| crystal | symmetry | case | experiment | functional | computed energy gap [eV] |
|---|---|---|---|---|---|
| AgGaS2 (silver thiogallate) | P3m1 | - | AgGaS2 (I-42d): band gap 2.7 eV | HSE06 | 1.8 |
| BaTiP2 | R-3m | at the lattice parameters of BaHfP2 | - | PBEsol+DMFT | 0.0 |
| Sn3Ge7 | I-4m2 | - | - | HSE06 | 0.0 |
| Sr4As2ClBr | P-1 | under 6 GPa pressure | - | HSE06 | 0.8 |
| C3H9ClSn | P2_1/m | under 2 GPa pressure | - | mBJ | 6.2 |
| Ag2ZnSiSSe3 | Cm | - | - | GW (G0W0 from r2SCAN) | 1.9 |
| NbP (niobium phosphide) | I4_1md | - | band gap 0 eV (non-centrosymmetric tetragonal, metallic, no gap) | PBEsol0 | 0.0 |
| NbCo6Ti5 | Cmmm | under 8 GPa pressure | - | mBEEF | 0.0 |